compound, symmetry, system, theory, volume [Å³ per atom], observed
lithium aluminum arsenide Li8Al4As, "R-3m, no. 166", -, DFT (PBE), 16, -
intermetallic MnCo4Ga, "Cmmm, no. 65", -, r2SCAN meta-GGA, 12, -
TlTeO3F3, R3, -, r2SCAN+rVV10, 14, -
terbium silver sulfide TbAgS2, "P-42_1m, no. 113", -, r2SCAN meta-GGA, 22, -
Rb3N2Br9, "P4/mmm, no. 123", -, r2SCAN meta-GGA, 42, -
Zn3As2, P-4m2, no spin, HSE06 hybrid DFT, 20, Zn3As2 (Pn-3m): volume = 19.61 Å³/atom (diffraction)
NaSr5Si2Bi, "Imm2, no. 44", -, r2SCAN meta-GGA, 38, -
PbICl, P-62m, -, r2SCAN+rVV10, 30, -